When VMn2 (I4/mmm) is calculated with PBEsol, the C13 is 166.8 GPa, the C33 is 484.8 GPa, the C44 is 101.3 GPa, the Poisson's ratio (Hill) is 0.305, the longitudinal sound speed in the polycrystalline material is 7.406 km/s and the polycrystalline shear wave velocity is 3.925 km/s.

We ran r2SCAN on hexagonal cadmium telluride (remark: without LO-TO splitting) and found that its highest-frequency Γ mode without LO–TO splitting is 142 1/cm. In experiments on CdTe (F-43m), the highest zone-centre phonon is 141 cm⁻¹ (Raman scattering).

We ran HSE06 on ordered CuGaSe1.5Te0.5 (C2) and found that its calculated direct band gap is 1.309 eV.

We ran HSE06 on ScIn2GaN4 (Pmm2) and found that its calculated direct band gap is 1.491 eV.

We ran r2SCAN on BaAgIn2 (R3m) and found that its mean atomic volume is 31.2 Å^3/atom.

When chalcopyrite cadmium germanium phosphide is calculated with PET-OMAD-S (machine-learned potential), the polycrystalline shear modulus in the Voigt-Reuss-Hill approximation is 33.28 GPa, the E_VRH is 86.46 GPa, the C11 is 105.4 GPa, the C12 is 58.05 GPa, the C13 is 56.42 GPa and the C33 is 94.34 GPa.

When NiAlIn (F-43m) is calculated with MACE-MPA-0 (machine-learned potential), the maximum zone-centre phonon frequency ω_max of the modelled cell is 224.2 1/cm and the ΔE_mix vs. Fm-3m NiIn2 and Fm-3m NiAl2 is 75.18 meV atom⁻¹.

When Y3NiLi2Al3 (P-62m) is calculated with r2SCAN+rVV10, the near-Fermi-level density of states (DOS, window half-width ≈ 0.2 eV) is 0.501 states/eV per atom, the spin polarization around the Fermi energy is -23.21 % and the maximum site-projected spin moment is 0.224 μB.